At the r2SCAN+rVV10 level, CMg (P4/mmm, tetragonal) shows a volume of 14.2 Å³/atom.
According to r2SCAN+rVV10, F₈MgMo (P1̄, triclinic) has a volume of 14.0 Å³/atom.
At the r2SCAN level, Ge₄Ni (P1̄, triclinic) shows a volume of 18.9 Å³/atom.
At the r2SCAN+rVV10 level, FeMgMnS₃ (P4/nmm, tetragonal) shows a volume of 17.5 Å³/atom.
At the r2SCAN level, Ca2MoO4 (Pbam) shows a volume of 12.7 Å³/atom.
At the r2SCAN level, Ga₂Mo₄Ti (Pmm2, orthorhombic) shows a volume of 15.1 Å³/atom.
As measured, As2Mg3 (Pn-3m) has a volume of 22.70 Å³/atom (diffraction). At the r2SCAN+rVV10 level, As₂Mg₃ (P6₃/mmc, hexagonal) shows a volume of 23.8 Å³/atom.
According to r2SCAN, Mn₂Ni₃Si₃ (P2₁/m, monoclinic) has a volume of 12.0 Å³/atom.